DFT results

We ran DFT (PBEsol) on In2Al3NP4 [Cm] (+2% biaxial strain in the (010) plane) and found that its lattice constant a is 13.16 Å, its lattice constant b is 3.742 Å, its lattice constant c is 9.644 Å, its density is 3.654 g/cm³, its mean distance to the nearest neighbour is 2.279 Å and its shortest distance from N to its first shell of neighbours is 2.061 Å. We ran DFT (PBEsol) on alpha-PbO2-type titanium dioxide (+0.5% axial strain in the [001] direction) and found that its lattice constant a is 4.528 Å, its lattice constant b is 5.488 Å, its lattice constant c is 4.903 Å, its density is 4.353 g/cm³, its mean distance to the nearest neighbour is 1.869 Å and its shortest distance from Ti to its first shell of neighbours is 1.869 Å. In experiments on TiO2 (Pbcn), a = 4.531, b = 5.501, c = 4.906 Å (powder, on the paper's own axes). In experiments on unstrained TiO2 (srilankite, Pbcn), the density is 4.37 g/cm³. When tetragonal cupric oxide (CuO) [P4$_2$/mmc, No. 131] (under an applied pressure of 4 GPa) is calculated with DFT (PBE), the lattice constant a is 2.911 Å, the lattice constant c is 5.153 Å, the density is 6.050 g/cm³, the mean distance to the nearest neighbour is 1.944 Å, the shortest distance from Cu to its first shell of neighbours is 1.944 Å and the longest distance from Cu to its first shell of neighbours is 1.944 Å. In the lab, CuO (tenorite, C2/c) at ambient pressure shows a density of 6.509 g/cm³ (X-ray). We ran DFT (PBEsol) on monoclinic AlInNSb [Cm, No. 8] (biaxial ε$_∥$ = +2%, (010) plane) and found that its lattice constant a is 17.38 Å, its lattice constant b is 3.178 Å, its lattice constant c is 5.906 Å, its density is 5.748 g/cm³, its mean distance to the nearest neighbour is 2.181 Å and its longest distance from Al to its first shell of neighbours is 1.906 Å. We ran DFT (PBEsol) on orthorhombic AlNiW$_2$ [Pmm2, No. 25] (under an applied pressure of 8 GPa) and found that its lattice constant a is 2.693 Å, its lattice constant b is 4.332 Å, its lattice constant c is 4.673 Å, its density is 13.81 g/cm³, its mean distance to the nearest neighbour is 2.586 Å and its mean distance from the W site to its 12 nearest neighbours is 2.687 Å. When trigonal CoPd [P3m1, No. 156] (biaxial ε$_∥$ = +2%, (11$\bar{2}$0) plane) is calculated with DFT (PBE), the lattice constant a is 2.708 Å, the lattice constant c is 17.52 Å, the density is 10.05 g/cm³, the mean distance to the nearest neighbour is 2.568 Å, the shortest distance from Co to its first shell of neighbours is 2.450 Å and the longest distance from Co to its first shell of neighbours is 2.718 Å. When a nanosheet of GeSb$_4$SnTe$_8$ is calculated with DFT (PBE), the lattice constant a is 4.322 Å, the lattice constant b is 7.509 Å, the mean distance to the nearest neighbour is 3.021 Å, the height between the outermost atoms is 11.02 Å, the shortest distance from Sb to its first shell of neighbours is 2.988 Å and the longest distance from Sb to its first shell of neighbours is 3.253 Å. We ran DFT (PBEsol) on SrAl2HfO6 [P4/mmm] (at 5 GPa) and found that its lattice constant a is 3.646 Å, its lattice constant c is 7.301 Å, its density is 7.119 g/cm³, its mean distance to the nearest neighbour is 1.960 Å, its shortest distance from Hf to its first shell of neighbours is 2.419 Å and its longest distance from Hf to its first shell of neighbours is 2.578 Å. We ran DFT (PBEsol) on tetragonal Al$_2$LaO$_6$Y [P4/mmm, No. 123] (under an applied pressure of 10 GPa) and found that its lattice constant a is 3.672 Å, its lattice constant c is 7.339 Å, its density is 6.338 g/cm³, its mean distance to the nearest neighbour is 1.978 Å, its shortest distance from La to its first shell of neighbours is 2.597 Å and its longest distance from La to its first shell of neighbours is 2.633 Å. We ran DFT (r2SCAN) on In8P7As [R3] (-2.4% uniaxial strain along [0001]) and found that its lattice constant a is 10.33 Å, its lattice constant c is 12.25 Å, its density is 5.324 g/cm³, its mean distance to the nearest neighbour is 2.534 Å, its shortest distance from As to its first shell of neighbours is 2.588 Å and its longest distance from As to its first shell of neighbours is 2.677 Å. When Pb3S2Se [P-3m1] is calculated with DFT (PBEsol), the lattice constant a is 4.220 Å, the lattice constant c is 10.34 Å, the density is 7.966 g/cm³ and the mean distance to the nearest neighbour is 2.971 Å. When trigonal C$_5$Si$_3$Ti$_2$ [P3m1, No. 156] (-1% axial strain in the [0001] direction) is calculated with DFT (PBEsol), the lattice constant a is 3.176 Å, the lattice constant c is 12.89 Å, the density is 3.541 g/cm³, the mean distance to the nearest neighbour is 1.913 Å, the shortest distance from Si to its first shell of neighbours is 1.853 Å and the longest distance from Si to its first shell of neighbours is 1.929 Å. We ran DFT (PBE) on monoclinic GeMg$_2$N$_4$Sn [Pc, No. 7] and found that its lattice constant a is 5.382 Å, its lattice constant b is 6.819 Å, its lattice constant c is 5.743 Å, its density is 4.664 g/cm³, its mean distance to the nearest neighbour is 1.983 Å and its β of the conventional cell is 90.02 °. We ran DFT (PBEsol) on K2OsCl4Br2 [Imm2] and found that its lattice constant a is 7.046 Å, its lattice constant b is 9.784 Å, its lattice constant c is 6.994 Å, its density is 3.927 g/cm³, its mean distance to the nearest neighbour is 2.615 Å and its shortest distance from Os to its first shell of neighbours is 2.323 Å. We ran DFT (r2SCAN) on monoclinic ordered Ta$_{0.5}$Nb$_{0.5}$O$_2$ [P2$_1$/c, No. 14] (biaxial ε$_∥$ = -1%, (010) plane) and found that its lattice constant a is 5.672 Å, its lattice constant b is 5.012 Å, its lattice constant c is 5.670 Å, its density is 8.004 g/cm³, its mean distance to the nearest neighbour is 2.000 Å and its shortest distance from O to its first shell of neighbours is 1.997 Å. When orthorhombic CoH$_6$MgSn$_2$ [Amm2, No. 38] is calculated with DFT (PBE), the lattice constant a is 5.337 Å, the lattice constant b is 3.215 Å, the lattice constant c is 13.65 Å, the density is 4.633 g/cm³ and the mean distance to the nearest neighbour is 1.673 Å. When monoclinic LiMoO$_8$P$_2$ [P2$_1$/c, No. 14] is calculated with DFT (PBE), the lattice constant a is 5.072 Å, the lattice constant b is 8.325 Å, the lattice constant c is 8.111 Å, the density is 3.251 g/cm³, the mean distance to the nearest neighbour is 1.593 Å and the β of the conventional cell is 119.2 °. We ran DFT (PBE) on monoclinic Al$_{13}$Os$_4$ [C2/m, No. 12] (+0.75% axial strain in the [100] direction) and found that its lattice constant a is 17.85 Å, its lattice constant b is 4.233 Å, its lattice constant c is 7.808 Å, its density is 6.956 g/cm³, its mean distance to the nearest neighbour is 2.568 Å and its shortest distance from Al to its first shell of neighbours is 2.494 Å. When a nanosheet of germanium phosphide (GeP) is calculated with DFT (PBEsol), the lattice constant a is 3.616 Å, the lattice constant b is 21.16 Å, the mean distance to the nearest neighbour is 2.346 Å, the height between the outermost atoms is 4.958 Å, the shortest distance from P to its first shell of neighbours is 2.339 Å and the longest distance from P to its first shell of neighbours is 2.373 Å. We ran DFT (PBE) on orthorhombic Fe$_2$Ga$_3$Ge$_2$Ni$_3$ [Cmcm, No. 63] and found that its lattice constant a is 3.941 Å, its lattice constant b is 12.36 Å and its lattice constant c is 10.90 Å. We ran DFT (PBEsol) on a sheet of Sb2SeTe2 and found that its lattice constant a is 4.155 Å, its mean distance to the nearest neighbour is 2.936 Å, its height between the outermost atoms is 7.226 Å, its shortest distance from Se to its first shell of neighbours is 2.804 Å and its longest distance from Se to its first shell of neighbours is 2.804 Å. When orthorhombic AgCuO$_4$ [Imma, No. 74] (-2% axial strain in the [010] direction) is calculated with DFT (PBE), the lattice constant a is 5.564 Å, the lattice constant b is 6.042 Å, the lattice constant c is 9.483 Å, the density is 4.905 g/cm³, the mean distance to the nearest neighbour is 1.949 Å and the shortest distance from O to its first shell of neighbours is 1.885 Å. When rhombohedral CN$_4$Nb$_5$ [R$\bar{3}$m, No. 166] is calculated with DFT (r2SCAN), the lattice constant a is 3.136 Å, the lattice constant c is 38.27 Å, the density is 8.138 g/cm³, the mean distance to the nearest neighbour is 2.196 Å, the shortest distance from C to its first shell of neighbours is 2.176 Å and the longest distance from C to its first shell of neighbours is 2.176 Å. We ran DFT (PBE) on trigonal NiPd [P$\bar{3}$m1, No. 164] and found that its lattice constant a is 2.693 Å, its lattice constant c is 8.522 Å, its density is 10.24 g/cm³ and its mean distance to the nearest neighbour is 2.535 Å.